{"formula": "Ir7Zn5B3", "sg": "Pmma, no. 51", "xc": "r2SCAN", "formation energy [eV per atom]": -0.32}
{"formula": "SrIr2Sn2", "sg": "P4/nmm, no. 129", "xc": "r2SCAN+rVV10", "magnetic moment [μB/atom]": 0.00}
{"formula": "Y3RuGe2", "sg": "Pnma, no. 62", "case": "(102) surface", "xc": "r2SCAN", "vacuum work function [eV]": 3.14}
{"formula": "hexagonal strontium manganite", "sg": "P6_3/mmc, no. 194", "xc": "r2SCAN+U", "mean atomic volume [Å^3/atom]": 11.7, "lab value": "volume = 11.64 Å³/atom (diffraction)"}
{"formula": "Ga3AlN4", "sg": "Pm", "xc": "ensemble Monte Carlo (on r2SCAN's valleys corrected by HSE06)", "electron ⟨v⟩ over the first 50 nm travelled at F = 300 kV/cm [10⁷ cm/s]": 3.22, "drift velocity of electrons in an electric field of 300 kV/cm [10⁷ cm/s]": 2.81}
{"formula": "Pr4Ni3C5", "sg": "C2/m", "xc": "r2SCAN", "remark": "4f moments left out", "magnetic moment [μB/atom]": 0.00}
{"formula": "BaCuScSe3", "sg": "Cmcm, no. 63", "xc": "an optimally tuned hybrid (PBE-based, with a spin-orbit correction)", "computed Eg^dir − Eg (optimally tuned hybrid) [eV]": 0.32}
{"formula": "ThOTe (thorium oxytelluride)", "sg": "P4/nmm, no. 129", "case": "gap: own, wavelength: 589, thickness: 500", "xc": "r2SCAN", "computed absorption onset relative to the band gap [eV]": 0.74, "computed Kane energy at the minimum direct band gap [eV]": 0.00, "refractive index n (λ = 589 nm)": 3.47, "double refraction for 589 nm light": 0.208}
{"formula": "wolframite-type scandium tantalate", "sg": "P2/c, no. 13", "xc": "AMSET without the carriers' screening of phonons (r2SCAN's bands fitted to HSE06's, with spin-orbit coupling)", "hole mobility at 600 K (AMSET) [cm2/V·s]": 1, "AMSET-calculated p-type power factor maximized over carrier concentration at 600 K [μW/(cm K²)]": 4.6, "AMSET thermopower at 600 K for 10¹⁹ cm⁻³ hole doping [uV/K]": 585, "peak p-type ZT at 600 K with an assumed lattice thermal conductivity": 0.26, "hole mobility μh at 600 K along the second-highest-mobility axis (AMSET) [cm2/V·s]": 1, "intrinsic hole–polar-phonon scattering rate at 600 K [per ps]": 409.7}
{"formula": "TlScMo2O8", "sg": "P-3m1, no. 164", "xc": "HSE06, with r2SCAN's spin-orbit correction", "computed absorber energy bandgap (Eg) in the photodiode [eV]": 4.56}
{"formula": "ScHf2N3", "sg": "Immm, no. 71", "xc": "r2SCAN", "compression modulus [GPa]": 260}
{"formula": "Ca3Al2O6 (tricalcium aluminate)", "sg": "R-3, no. 148", "xc": "r2SCAN", "formation energy [eV per atom]": -3.24, "lab value": "Ca3Al2O6 (Pa-3): formation enthalpy = -3587.8 kJ/mol (298.15 K)"}
{"formula": "As2Te2Se", "sg": "R-3m, no. 166", "xc": "evGW0", "computed E_gap [eV]": 0.73, "lab value": "As2Te2Se (amorphous): optical gap = 0.83 eV (298 K, glass; edge at 15% transmission, 0.178 cm thick (absorption about 8 cm-1), optical transmission)"}
{"formula": "TiTa6Nb2", "sg": "P-3m1, no. 164", "xc": "r2SCAN", "compression modulus [GPa]": 185}
{"formula": "Mo4N3", "sg": "I4/mmm, no. 139", "xc": "r2SCAN", "formation energy [eV per atom]": -0.23}
{"formula": "Mg3HgTe4", "sg": "P-43m", "case": "(210) surface", "xc": "r2SCAN+rVV10", "surface energy per unit area [J m⁻²]": 0.45}